{"formula": "orthorhombic AuLa", "sg": "Pnma", "xc": "r²SCAN+rVV10", "lattice constant a [Å]": 7.590, "lattice constant b [Å]": 4.841, "lattice constant c [Å]": 5.905, "lab value": "a = 7.605 Å (single crystal, 295 K, single-crystal X-ray diffraction, on the paper's own axes)"}
{"formula": "orthorhombic Ru3Ba4O10", "sg": "Cmce", "xc": "r²SCANh", "elastic constant C33 [GPa]": 166, "elastic constant C44 [GPa]": 53.5, "elastic constant C66 [GPa]": 47.1}
{"formula": "monoclinic Nb3CuO8", "sg": "P21/c", "xc": "DFT-PBEsol", "volume [Å³/atom]": 11.4, "lab value": "volume 11.67 Å³/atom (diffraction)"}
{"formula": "spinel-type zinc potassium cyanide", "xc": "revTPSS", "formation energy [eV/atom]": -0.15, "lab value": "formation enthalpy -100 kJ/mol, or -0.09422 eV/atom (298 K)"}
{"formula": "trigonal FeBr2 (ferrous bromide)", "sg": "P-3m1", "xc": "DFT (r2SCAN)", "volume [Å³/atom]": 26.5, "lab value": "volume 25.63 Å³/atom (293 K, diffraction)"}
{"formula": "gray As", "sg": "R-3m", "xc": "PBE+D3", "lattice constant a [Å]": 3.782, "lattice constant c [Å]": 10.140, "lab value": "a = 3.76, c = 10.555 Å (powder, 298 K)"}
{"formula": "rock-salt europium monosulfide", "xc": "optB88-vdW", "spin moment of Eu [μB]": 6.71}
{"formula": "D022 TaAl3", "sg": "I4/mmm", "xc": "SCAN", "lattice constant a [Å]": 3.823, "lattice constant c [Å]": 8.470, "lab value": "a = 3.84 Å (tI8)"}
{"formula": "chalcopyrite ZnGeP2", "sg": "I-42d", "xc": "BLYP", "remark": "the highest of several in any direction", "LO phonon at Γ [cm⁻¹]": 353}
{"formula": "BaMgF4", "sg": "Cmc21", "xc": "PBE+D3", "isotropic shear modulus [GPa]": 30.1, "isotropic Young's modulus [GPa]": 77.2, "isotropic Poisson's ratio": 0.281, "elastic constant C11 [GPa]": 132, "elastic constant C12 [GPa]": 35.0, "elastic constant C13 [GPa]": 63.6, "lab value": "shear modulus 33.18 GPa (orthorhombic, 293 K, Hill average of single-crystal constants, ultrasonic pulse), Poisson's ratio 0.269 (orthorhombic, 293 K, Hill average of single-crystal constants, ultrasonic pulse)"}
{"formula": "α-selenium(IV) oxide", "xc": "LAK", "formation energy [eV/atom]": -0.74, "lab value": "formation enthalpy -225.4 kJ/mol (tetragonal, 298.15 K)"}
{"formula": "monoclinic K2WO4 (potassium wolframate)", "sg": "C2/m", "xc": "r²SCAN+rVV10", "lattice constant a [Å]": 12.291, "lattice constant b [Å]": 6.006, "lattice constant c [Å]": 7.434, "cell angle β [degrees]": 115.11, "lab value": "a = 12.39, b = 6.105, c = 7.56 Å (crystal structure determination, on the paper's own axes)"}
{"formula": "T′-neodymium copper oxide", "sg": "I4/mmm", "xc": "revPBE+D3", "remark": "in its own antiferromagnetic order; 4f moments left out", "magnetic moment [μB/atom]": 0.00}
{"formula": "KSi2P3", "sg": "C2/c", "case": "on the r2SCAN structure", "xc": "an optimally tuned hybrid", "computed least direct gap [eV]": 2.06}
{"formula": "tetragonal Sn2Rh", "sg": "I4/mcm", "xc": "DFT-PBE", "lattice constant a [Å]": 6.495, "lattice constant c [Å]": 5.761, "lab value": "a = 6.41, c = 5.656 Å (C16, phase stable above 500 C)"}
{"formula": "hcp terbium metal", "xc": "AM05", "remark": "4f moments left out", "magnetic moment [μB/atom]": 0.00, "lab value": "saturation moment per atom 9.34 μB (hcp, 0 K)"}